Calculated properties

| Crystal | Space group | System | lab value | Method | Result |
|---|---|---|---|---|---|
| PdMo2Nb7 | No. 166 | wavelength: 633, thickness: 10 | - | r²SCAN | least plasma energy over polarisations 4.12 eV; ratio of the second-greatest to the greatest of the three principal plasma energies 1; reflectance at 633 nm 69 %; plasmonic quality −ε1/ε2 at 633 nm 0.60; lightness L* 83; redness a* 2 |
| PbBiInS3 | P3m1 | - | - | r²SCAN+rVV10 | magnetic moment 0.00 μB per atom |
| In10Pb3Te3 | I4/mmm | - | - | r²SCAN+rVV10 | spin polarisation of the current, negative for the minority spin 0.0 %; root-mean-square Fermi velocity 9.44 10⁵ m/s; lowest plasma frequency of any direction 3.02 eV; resistivity times mean free path 20.2 10⁻¹⁶ Ω m²; resistivity times mean free path, along the best axis 16.0 10⁻¹⁶ Ω m²; resistivity times mean free path, along the worst axis 43.0 10⁻¹⁶ Ω m² |
| SiH | No. 11 | - | SiH (P-3m1): volume 17.15 Å³/atom (diffraction) | r²SCAN+rVV10 | volume 14.2 Å³ per atom |
| Rb2SiTe3 | No. 2 | - | - | r²SCAN+rVV10 | theoretical least direct gap 1.47 eV |
| Ga2Ca4As2S3 | No. 166 | - | - | r²SCAN | highest vibration at Γ, without the longitudinal shift 332 cm⁻¹; frequency of the strongest infrared line 230 cm⁻¹; share of the strongest infrared line in the strength of all 42 %; strength of the strongest infrared line 2002 km/mol per formula unit; strength per volume of all the infrared lines 18.76 km/mol per Å³ |
| AuGeAs | No. 160 | - | - | r²SCAN with spin-orbit coupling | spin splitting at the conduction edge in r2SCAN 40 meV; spin splitting at the valence edge in r2SCAN 0.000 meV; Rashba coefficient of the valence edge in r2SCAN 0.02 eV Å; valley splitting of the valence edge in r2SCAN 0.000 meV |
| K2NiF4-type ZrBa2S4 | - | - | - | r²SCAN with independent particles and r²SCAN's gap | electronic permittivity by independent particles 6.81 |
| W2NaO6 | No. 123 | - | - | r²SCAN | least plasma energy over polarisations 4.51 eV; share of sunlight that a flat surface absorbs 41 %; plasmonic quality −ε1/ε2 at 633 nm 1.59; reflectance at 633 nm 58 %; transmittance of daylight through a film 10 nm thick 98 %; contrast of the reflectance between polarisations at 633 nm 1 points |
| spinel Al2CdSe4 | - | - | Al2CdSe4 (I-4): volume 25.20 Å³/atom (diffraction) | r²SCAN+rVV10 | volume 22.6 Å³ per atom |
| NbK4Se4F | No. 215 | - | - | r²SCAN | formation energy -1.61 eV per atom |
| Pb4AgPd | No. 97 | - | - | r²SCAN | magnetic moment 0.00 μB per atom |